Calculations on neutral antisite Ga on the In sublattice (Ga_{In}) (site 1 of 2) in AlGa₃In₂As₆ [#8] (periodic cell with 36 atoms) with HSE06+D3(BJ) yield a computed largest spacing between adjacent energy levels near the Fermi level of 1.199 eV and a computed energy gap between occupied and unoccupied states of 1.199 eV. With DFT-LDA, we obtain for Sb₂SSeTe [#160] a conduction-band effective mass of 0.11 m₀. With DFT (PBEsol), we obtain for the (112̄0) surface plane of AlBN₂ [#156] (film 5.7 angstroms in thickness) a surface energy of 0.9 J/m2. With r2SCAN meta-GGA, we obtain for the (110) surface plane of indium antimonide-I (film 13.7 angstroms in thickness) an electron affinity (EA) of 3.9 eV. When it is measured, the electron affinity is 4.59 eV (single crystal, (110) face, photoelectric threshold minus gap). Calculations on VCr3Te6 [R-3] with revPBE (remark: doubtful: it includes the strain energy of another functional's geometry) yield a ΔH_mix relative to V₂Te₃ (R3̄) and Cr₂Te₃ (R3̄) of -19.01 meV/atom. With PET-MAD-S 1.6 (machine-learned potential), we obtain for In₂AlF₉ [#164] a shear modulus (VRH average) of 45.25 GPa, an E_VRH of 119.2 GPa, a highest Gamma-point phonon wavenumber of the calculated cell of 700.1 cm^-1, a VRH Poisson's ratio of 0.316, a longitudinal wave velocity of the polycrystalline aggregate of 6.638 km/s and a shear sound speed (polycrystalline) of 3.440 km/s. Calculations on a neutral missing In atom (v_{In}) (site 2 of 4) in Ga₃In₄As₇ [#8] (periodic cell with 42 atoms) with r2SCAN+rVV10 yield a largest single-site spin moment (m_max) of 0.140 μ_B. Calculations on GeSiO₄ [#5] with r2SCAN meta-GGA yield a V/N of 17 Å³ per atom. Calculations on the (11-20) surface of Zn2SSe [P3m1] (5.9 Å film) with DFT (PBE) yield an electron affinity (EA) of 3.6 eV. Calculations on the (010) surface of TiSi [Cmmm] (22.7 Å film) with DFT (PBEsol) yield a surface energy of 1.4 J/m2. Calculations on the (001) surface plane of NaKTe [#62] (film 18.5 angstroms in thickness) with r2SCAN meta-GGA yield a surface energy of 0.3 J/m2. Calculations on a (0001) slab of cobalt (Co) (with a thickness of about 12 Å) with DFT (PBEsol) yield an E_vac − E_F of 5.1 eV. Calculations on a (11-20) film of CdZn (about 9 Å thick, with In for the outermost Cd) with DFT-LDA (remark: doubtful) yield an E_vac − E_F of 4.4 eV. With EAM (force field), we obtain for the (11-20) surface of CoCu [R-3m] (6.2 Å film) a surface energy of 2.0 J/m2. Calculations on the (100) surface of YSc2InN4 [I-4m2] (4.6 Å film) with DFT (PBE) (remark: doubtful: it includes the strain energy of another functional's geometry) yield a surface energy of 0.9 J/m2. With PBE+D3(BJ), we obtain for an As dopant on a Se site (As_{Se}) (site 3 of 3) in Ga₄Se₃S [#6] (1 of 12 replaced) (remark: doubtful) a total spin moment per cell of 0.240 μ_B and a largest single-site spin moment (m_max) of 0.025 μ_B. With LAK, we obtain for the (001) surface of SnS2 [Fd-3m] (10.4 Å film) (remark: doubtful: it includes the strain energy of another functional's geometry) a surface energy of 0.4 J/m2. Calculations on the (11-20) surface of Sn2Si3C2Ge3 [R3m] (3.7 Å film) with DFT-LDA yield a mean nearest-neighbour distance of 2.093 Å, a separation of the film's two opposite outermost atomic planes of 3.188 Å and a minimum atomic pair distance r_min of 1.781 Å. With DFT (PBEsol), we obtain for NaLiGe₂Ta₂O₁₀ [#5] a conduction-band effective mass of 0.64 m₀. With DFT (PBEsol), we obtain for orthorhombic tridymite (silica) [#20] a computed E_g^dir of 5.681 eV. In the lab, SiO2 (P42/mnm) shows an optical gap of 8.75 eV (single crystal, 290 K, optical absorption threshold). Calculations on a Nb dopant on a Hf site (Nb_{Hf}) (next to 2 N and 4 O) in Hf₃N₂O₃ [#63] (1 of 12 replaced) with r2SCAN meta-GGA yield a total spin moment per cell of 1 μ_B and a largest single-site spin moment (m_max) of 0.443 μ_B. With DFT (PBE), we obtain for a P dopant on an O site (P_{O}) in delafossite CoPdO₂ [#166] (1 of 14 replaced) a DOS near E_F (about ±0.4 eV) of 0.518 states/eV per atom. With DFT (PBE), we obtain for a Cr dopant on a vanadium site (Cr_{V}) in rutile vanadium dioxide (1 of 8 replaced) a lattice parameter along the a axis of 4.577 Å, a cell length c of 2.851 Å, an average nearest-neighbor distance at the 6-coordinate dopant site of 1.950 Å and a volume change per atom of -0.256 %. Calculations on the (100) surface plane of θ-alumina [#12] (film 17.2 angstroms in thickness) with HSE06@PBE yield a computed E_g^dir of 6.336 eV. Experimentally, bulk Al2O3 (hR10, R-3c) has a band gap of 8.7 eV (ceramic, >99% purity). With MACE-MPA-0+D3(BJ) (machine-learned potential), we obtain for Na4Zn2SnGeO8 [P-1] a heat of formation of -1.8 eV atom⁻¹. With PBE+D3(BJ), we obtain for a neutral Re-on-Mo antisite in MoReS4 [Pmma] (24-atom cell, from the pure elements) an E_form of 1.6 eV. With DFT (PBEsol), we obtain for a B dopant on a C site (B_{C}) (next to 6 Ti) in WTi₇C₄ [#160] (1 of 8 replaced) a lattice parameter along the a axis of 6.024 Å, a cell length c of 14.76 Å, an average nearest-neighbor distance at the 6-coordinate dopant site of 2.134 Å and a volume change per atom of 1.194 %. Calculations on the (112̄0) surface plane of MoHfN₂ [#187] (film 6.0 angstroms in thickness) with PET-OMat-S (machine-learned potential) yield a surface energy of 1.1 J/m2. Calculations on Ga₃InTe₄ [#121] with DFT (PBE) (remark: doubtful: the cell and its end members may not have kept one structure) yield a ΔH_mix relative to InTe (I4/mcm) and GaTe (I4/mcm) of 26.17 meV/atom. With DFT (PBEsol), we obtain for the (010) surface of KLaC2O6 [Cm] (7.8 Å film) an electron affinity (EA) of 2.2 eV. Calculations on a sheet of Sb3In2GaSe6Te3 with DFT (PBEsol) (remark: doubtful: the cell and its end members may not have kept one structure) yield an E_mix (reference: SbGaSe₂Te and SbInSe₂Te sheets of the same type) of -1.290 meV/atom. With DFT (PBEsol), we obtain for the (112̄0) surface plane of wurtzite copper(I) chloride [#186] (film 3.7 angstroms in thickness) a mean nearest-neighbour distance of 2.202 Å, a separation of the film's two opposite outermost atomic planes of 2.166 Å and a minimum atomic pair distance r_min of 2.202 Å.